{"formula": "rhombohedral vanadium triiodide", "sg": "R-3", "xc": "r2SCAN+rVV10//rev-vdW-DF2", "remark": "not checked against measurements; open d shells are described poorly without a U", "formation energy (from solid V and I₂ gas) [eV/atom]": -1.01}
{"formula": "Ru2B3", "sg": "P63/mmc", "xc": "optB88-vdW//rev-vdW-DF2", "remark": "not checked against measurements", "formation energy [eV/atom]": -0.29}
{"formula": "Ni5P4 (pentanickel tetraphosphide)", "sg": "P63mc", "xc": "rev-vdW-DF2", "remark": "not checked against measurements", "formation energy (from solid Ni and black phosphorus) [eV/atom]": -0.49}
{"formula": "AlB2 (aluminum diboride)", "sg": "P6/mmm", "observed": "formation enthalpy -16 kcal/mol, or -0.231 eV/atom (298 K)", "xc": "r2SCAN+rVV10//rev-vdW-DF2", "remark": "not checked against measurements", "formation energy [eV/atom]": -0.05}
{"formula": "RhF5 (rhodium pentafluoride)", "sg": "P21/c", "xc": "rev-vdW-DF2", "remark": "not checked against measurements; open d shells are described poorly without a U", "formation energy [eV/atom]": -1.41}
{"formula": "NbCl5", "sg": "C2/m", "observed": "formation enthalpy -797.1 kJ/mol (298 K)", "xc": "r2SCAN+rVV10//rev-vdW-DF2", "remark": "not checked against measurements; has imaginary modes", "formation energy [eV/atom]": -1.58}
{"formula": "NiAl (nickel monoaluminide)", "sg": "Pm-3m", "observed": "formation enthalpy -118.4 kJ/mol", "xc": "DFT-r2SCAN", "formation energy [eV/atom]": -0.67}
{"formula": "AlB2-type titanium diboride", "sg": "P6/mmm", "observed": "formation enthalpy -324.1 kJ/mol, or -1.12 eV/atom (hexagonal)", "xc": "rev-vdW-DF2", "remark": "not checked against measurements", "formation energy [eV/atom]": -1.09}
{"formula": "Nb3I8 (triniobium octaiodide)", "sg": "R-3m", "xc": "rev-vdW-DF2", "remark": "not checked against measurements; open d shells are described poorly without a U", "formation energy (from solid Nb and I₂ gas) [eV/atom]": -0.83}
{"formula": "B2 ruthenium aluminide", "observed": "formation enthalpy -124 kJ/mol (give or take 0.017, by direct synthesis calorimetry)", "xc": "r2SCAN+rVV10//rev-vdW-DF2 in VASP", "formation energy [eV/atom]": -0.70}
{"formula": "NbBr5 (niobium pentabromide)", "sg": "Pnma", "xc": "optB88-vdW//rev-vdW-DF2", "remark": "not checked against measurements", "formation energy (from solid Nb and Br₂ gas) [eV/atom]": -1.22}
{"formula": "Zr2Si (dizirconium silicide)", "sg": "I4/mcm", "observed": "formation enthalpy -209.2 kJ/mol", "xc": "r2SCAN+rVV10//rev-vdW-DF2", "formation energy [eV/atom]": -0.85}